{"compound": "BIn2N4Sc", "space_group": "C2/m", "method": "DFT-r2SCAN", "remark": "without LO-TO splitting", "highest Γ-point phonon frequency [cm^-1]": 699}
{"compound": "LiPd2Sn", "space_group": "Fm-3m", "system": "keeping the ZrPd2Sn lattice", "method": "BEEF-vdW", "remark": "doubtful: the pseudopotential, basis or grid may have caused an error; without LO-TO splitting", "highest Γ-point phonon frequency [cm^-1]": 195}
{"compound": "S2Sc3Se2", "space_group": "C2/m", "method": "HISS+SOC", "atomic volume [Å³ per atom]": 21.1}
{"compound": "MoTiV2", "space_group": "Immm", "method": "DFT-HSE06", "computed band gap [eV]": 0.00}
{"compound": "rhombohedral S2W", "system": "at p = 0.5 GPa", "experimental value": "S2W (P63/mmc) at ambient pressure: thermal conductivity = 53 W/(m K) (bilayer), thermal conductivity = 124 W/(m K) (in the basal plane, 295 K), thermal conductivity = 1.7 W/(m K) (along c, 295 K)", "method": "r2SCAN+D3(BJ)", "lowest zone-center optical phonon frequency (negative if imaginary) [cm^-1]": 301.0, "mean phonon thermal conductivity κph at a temperature of 300 K [W/mK]": 132.3, "phonon thermal conductivity perpendicular to the c-axis at room temperature [W/mK]": 196.3, "phonon thermal conductivity along the c-axis at room temperature [W/mK]": 4.442, "directionally averaged lattice thermal conductivity at room temperature without isotope scattering [W/mK]": 183.8}
{"compound": "Cd2GaLiS4", "space_group": "I-42m", "system": "(001) plane strained biaxially by -3%", "method": "DFT-HSE06", "remark": "without LO-TO splitting", "highest Γ-point phonon frequency [cm^-1]": 362}
{"compound": "BeS", "space_group": "P-3m1", "experimental value": "BeS (F-43m): band gap = 5.5 eV", "method": "GLLB-SC", "computed band gap [eV]": 5.75}
{"compound": "CdHg2S3", "space_group": "P3m1", "method": "DFT-r2SCAN", "E_f [eV per atom]": -0.43}